Computed values

According to DFT (LDA), orthorhombic intermetallic Pd6AgZn2 (Fmmm, #69) has a density of electronic states g(E) within roughly 0.2 eV on either side of the Fermi level of 0.566 states/eV per atom. According to DFT-HSE06, V substituting for Si in Hf2GeSiO8 (Cmm2) (1 in 4) has an energy of substitution of -0.14 eV. At the rVV10 level, a W_Mo center (site 1 of 3) in triclinic Mo3VS3Te5 (P1, #1) (site fraction 1/6) (remark: doubtful: it relaxed to a cell whose proportions differ from the given one's by over 8%) shows an energy of substitution of 0.43 eV. According to vdW-DF-cx, the (110) surface of ScZr4Cu (P4/mmm) (8.9 Å film) (remark: doubtful: it includes the strain energy of another functional's geometry) has a surface formation energy of 1.86 J/m2. At the DFT-r2SCAN level, rhombohedral intermetallic TaIrCoAl (R3m, #160) shows an a-axis length of 4.328 Å and a length of lattice vector c of 10.59 Å. At the DFT-PBEsol level, a Ni_Cu center in sulvanite-type Cu3VTe4 (P-43m, #215) (site fraction 1/12) (remark: doubtful) shows a net μ_spin per cell of 0.409 μ_B and a largest atomic spin magnetic moment of 0.181 μ_B. At the DFT-PBEsol level, a (10-10)-oriented surface of rhombohedral scandium zinc silicide (Sc4Zn3Si) (R-3m, #166) (5.4-Å-thick slab) shows a density of electronic states g(E) within roughly 0.2 eV on either side of the Fermi level of 1.042 states/eV per atom. According to DFT-r2SCAN, As substituting for Se in CsNa2SbSe4 (I-42m) (1 in 16) has a net μ_spin per cell of 1 μ_B and a largest atomic spin magnetic moment of 0.479 μ_B. At the MACE-MPA-0 (machine-learned potential) level, monoclinic calcium cadmium vanadium oxide (CaCdV2O7) (C2, #5) shows a bulk modulus of 79 GPa. At the DFT-r2SCAN level, tetragonal intermetallic VNiGa2(110) (P4/mmm, #123) (5.7-Å-thick slab) (remark: doubtful) shows a density of electronic states g(E) within roughly 0.2 eV on either side of the Fermi level of 0.504 states/eV per atom, a spin polarization ratio near the Fermi energy of 4.26 % and a largest atomic spin magnetic moment of 2.203 μ_B. Experimentally, YCr6Ge6 (P6/mmm) has a = 5.169, c = 8.279 Å (HfFe6Ge6-type, powder X-ray diffraction). According to DFT-r2SCAN, YCr6Ge6 (P6/mmm) has an a-axis length of 5.072 Å, a length of lattice vector c of 8.260 Å, a volumetric mass density of 7.550 g cm⁻³, a mean NN distance of 2.556 Å and a smallest interatomic separation of 2.529 Å. According to TASK, a (100)-oriented surface of monoclinic potassium silver gold sulfide (K2AgAuS2) (C2/m, #12) (12.1-Å-thick slab) has an electron affinity χ of 0.35 eV.